Computed values

r²SCAN predicts that Eu2ZnO2Cl4 (P-4m2) has a volume of 21.1 Å³/atom.
r²SCAN predicts that NaNbO3 (Pnma) has a volume of 11.7 Å³/atom. Experimentally, NaNbO3 (Pbcm) has a volume of 11.88 Å³/atom (diffraction).
GGA-PBE gives RhPd3Pt4 (I4/mmm) a volume of 15.3 Å³/atom.
r²SCAN predicts that Li3AgC4 (C2/m) has a volume of 14.1 Å³/atom.
optB86b-vdW predicts that TaSBr (R3m) has a volume of 22.0 Å³/atom.
GGA-PBE gives MnPt3Si (P4/nmm) a volume of 15.3 Å³/atom.
r²SCAN predicts that EuCl3 (P6_3/m) has a volume of 25.2 Å³/atom.
GGA-PBE predicts that Mg2SeS (I-42d) has a volume of 24.9 Å³/atom.
r²SCAN predicts that Ra2LuNbO6 (Fm-3m) has a volume of 15.2 Å³/atom.
r2SCAN+U predicts that NaNiFeF7 (Imma) has a volume of 13.7 Å³/atom.
r²SCAN predicts that Mg(N3)2 (Fd-3m) has a volume of 55.7 Å³/atom.
r²SCAN gives LuIrBe (P6_3/mmc) a volume of 16.6 Å³/atom.